Ti3ReS4Se4 (P-6m2), on the lattice of Mo3ReS4Se4 by LDA -> density of states N(E) averaged over approximately E<sub>F</sub> ± 0.4 eV 0.569 states/eV per atom, spin polarisation near the Fermi level 2.72 %, maximum atom-resolved spin moment 0.222 μ_B
CoPt (R-3m), 4 GPa by PET-OMat-S (machine-learned potential) -> H − H(P-6m2) -2.53 meV atom⁻¹
GaAl2PAs2 (P3m1) by PBEsol+D3 -> electron effective mass 0.33 m_e
WMoO<sub>6</sub> (P4mm), +1.6% uniaxial deformation along [100] by HSEsol -> calculated direct gap E<sub>g</sub>,dir 1.120 eV
GaAlSb2 (Cm) by PET-MAD-S 1.6 (machine-learned potential) -> Debye temperature derived from elastic moduli 264.1 K
MnGeN<sub>2</sub> (P3m1), under biaxial strain of -1% in the (0001) plane by PBE (remark: not the ground state) -> cell volume per atom 11.1 Å³/atom
body-centered cubic K by PBE+D3(BJ) -> cell volume per atom 68.7 Å³/atom [measured: volume 71.77 Å³/atom (66 K, diffraction)]
WS<sub>2</sub> (P6<sub>3</sub>/mmc), -2.4% uniaxial deformation along [11-20] by optB86b-vdW -> calculated bandgap 0.88 eV [measured: WS2 (layered van der Waals crystal, P63/mmc): band gap 1.4 eV (300 K, ionic liquid-gated ambipolar transistor transfer curves)]
TaHf<sub>2</sub>NbC<sub>4</sub> (Pmmm) by PW91 (remark: doubtful: it includes the strain energy of another functional's geometry) -> formation energy from the elements 0.05 eV/atom
α-PbO<sub>2</sub> by PBEsol -> cell volume per atom 13.8 Å³/atom [measured: volume 13.49 Å³/atom (diffraction)]
SnSi<sub>3</sub>CGe<sub>3</sub> (Pmm2) by AM05 -> density of states N(E) averaged over approximately E<sub>F</sub> ± 0.2 eV 0.172 states/eV per atom
MgCNi3 (Pm-3m), -0.8% uniaxial strain along [001] by PBE -> cell volume per atom 11.1 Å³/atom